DFT results

K2Mn(SO4)2·2H2O in P-1 by SCAN => volume 11.6 Å³ per atom; vs expt.: volume 11.94 Å³/atom (diffraction)